GGA-PBE predicts that a (100) slab of Na₂Au₃ (approximately 7 Å thick, with Pd on the outermost Au sites) has a theoretical band gap of 0.0 eV.

GGA-PBEsol predicts that ordered Sn₀.₂₅Ge₀.₇₅ (112̄0) (P3m1) (H-terminated 6.2 Å slab) has a theoretical band gap of 1.7 eV.

GGA-PBE predicts that a neutral vacant oxygen site in infinite-layer CaCuO₂ (periodic cell with 32 atoms) has a largest shift of a host atom of 0.150 Å.

GGA-PBEsol gives BaIr2P2 (I4/mmm) a lattice constant a of 3.938 Å and a lattice constant c of 12.55 Å. Experiment gives it a = 3.947, c = 12.559 Å (ThCr2Si2-type tetragonal, single crystal, single-crystal X-ray diffraction).